Computed values

CsKAl6O4N4 [P-421m]
functional: r2SCAN+rVV10
mean atomic volume: 13 A^3/atom

Zr28Ti8TlIn7Pb6C20Bi6Te [Cm]
functional: r2SCAN meta-GGA
mean atomic volume: 19 A^3/atom

HfTaAuN [P$\bar{3}$m1, #164]
functional: r2SCAN meta-GGA
mean atomic volume: 15 A^3/atom

YOsAl2 [Cmcm]
functional: r2SCAN meta-GGA
mean atomic volume: 19 A^3/atom

Mo$_{36}$Se$_{43}$ [P3, #143]
functional: r2SCAN meta-GGA
mean atomic volume: 24 A^3/atom

CdSiP$_{2}$ [I$\bar{4}$2d, #122]
functional: r2SCAN+rVV10
mean atomic volume: 21 A^3/atom

Bi$_{2}$MoO$_{6}$ [P$\bar{4}$2$_{1}$m, #113]
functional: r2SCAN+rVV10
mean atomic volume: 15 A^3/atom
expt.: Bi2MoO6 (Pca21): volume = 13.59 Å³/atom (diffraction)

TiCoGa$_{4}$Si [P4/mmm, #123]
functional: r2SCAN meta-GGA
mean atomic volume: 15 A^3/atom

TlAs [P$\bar{3}$m1, #164]
functional: r2SCAN+rVV10
mean atomic volume: 27 A^3/atom

Sb$_{2}$SeS$_{2}$ [Pnma, #62]
functional: r2SCAN+rVV10
mean atomic volume: 28 A^3/atom

orthorhombic YNiO$_{3}$ perovskite
functional: r2SCAN meta-GGA
mean atomic volume: 11 A^3/atom

Mg$_{3}$WO$_{6}$ [R$\bar{3}$, #148]
functional: r2SCAN meta-GGA
mean atomic volume: 10 A^3/atom